## SnO in Cmce, orthorhombic, Cmca starting structure
r2SCAN+D3(BJ) results
average volume per atom: 17.8 Å³/atom
experiment: SnO (P4/nmm): volume = 17.46 Å³/atom (diffraction)

## fluorite-type CoSi$_2$, uniaxial strain ∥ [110]: +1.5%
MACE-MPA-0 (machine-learned potential) results
average volume per atom: 13.0 Å³/atom
experiment: unstrained CoSi2 (Fm-3m): volume = 12.87 Å³/atom (diffraction)

## PbSiAs2 in R3m, -0.75% biaxial strain in the (0001) plane
PBE+D3(BJ) results
average volume per atom: 27.8 Å³/atom

## AlIn3P4 in P-43m
PET-OMat-S (machine-learned potential) results
average volume per atom: 24.9 Å³/atom

## Zn2SnGeO6 in R3, at 8 GPa
PET-MAD-S 1.6 (machine-learned potential) results
average volume per atom: 10.2 Å³/atom

## Ni$_3$Cd$_3$Te$_4$ in Pm, monoclinic
PET-OMat-S (machine-learned potential) results
average volume per atom: 23.9 Å³/atom

## cubic SrF2 in Fm-3m, +2.4% biaxial strain in the (110) plane
MACE-MPA-0 (machine-learned potential) results
average volume per atom: 17.5 Å³/atom
experiment: unstrained SrF2 (Fm-3m): volume = 15.54 Å³/atom (diffraction)

## Cu$_2$InAlTe$_4$ in I$\bar{4}$, tetragonal, uniaxial strain ∥ [110]: +2.4%
PET-OMAD-S (machine-learned potential) results
average volume per atom: 28.6 Å³/atom

## W$_2$N in P4$_2$/mnm, tetragonal
DFT-PBEsol results
average volume per atom: 12.3 Å³/atom

## GeSiO4 in P63
DFT-r2SCAN results
average volume per atom: 16.5 Å³/atom

## LaGa$_2$ in P6/mmm, hexagonal
PET-OMat-S (machine-learned potential) results
average volume per atom: 24.1 Å³/atom
experiment: volume = 23.71 Å³/atom (diffraction)

## Hg2AsBr in No. 156
DFT-PBE results
average volume per atom: 34.2 Å³/atom

## GeSi$_2$C$_2$ in R3m, rhombohedral, P = 0.5 GPa
GFN1-xTB (tight binding) results
remark: doubtful: it relaxed to a cell whose proportions differ from the given one's by over 8%
average volume per atom: 13.9 Å³/atom

## Pd$_2$NiSi$_6$ in P$\bar{3}$m1, trigonal
DFT-PBE results
average volume per atom: 15.5 Å³/atom

## Ba$_3$CoMnO$_6$ in R$\bar{3}$c, rhombohedral
PBE+U results
average volume per atom: 14.9 Å³/atom

## 4H-Ge, +2% isotropic strain within the (0001) plane
PET-OMAD-S (machine-learned potential) results
average volume per atom: 23.5 Å³/atom
experiment: unstrained Ge (Fd-3m): volume = 22.63 Å³/atom (diffraction)

## ZrTiSiGe in Pm, monoclinic, P = 9 GPa
MACE-MPA-0 (machine-learned potential) results
average volume per atom: 16.0 Å³/atom

## Mn$_2$PtPd$_5$ in P4/mmm, tetragonal, +1.6% isotropic strain within the (110) plane
DFT-PBEsol results
average volume per atom: 14.6 Å³/atom

## B2 NbRu
DFT-PBE results
average volume per atom: 16.1 Å³/atom
experiment: volume = 16.14 Å³/atom (diffraction)

## BaReO$_3$ in P6$_3$/mmc, hexagonal
DFT-PBE results
average volume per atom: 15.5 Å³/atom

## SnMgS$_2$ in P4mm, tetragonal, P = 3 GPa
PBE+D3(BJ) results
average volume per atom: 21.1 Å³/atom

## Pt$_2$Bi$_3$Sb in P2$_1$, monoclinic
DFT-PBEsol results
average volume per atom: 24.6 Å³/atom

## SnPSe$_3$ in P2$_1$/c, monoclinic
DFT-PBE results
average volume per atom: 27.2 Å³/atom
experiment: volume = 25.23 Å³/atom (diffraction)

## Ti$_2$IrPdSi$_4$ in Pm, monoclinic, -1.5% isotropic strain within the (001) plane
DFT-r2SCAN results
average volume per atom: 14.4 Å³/atom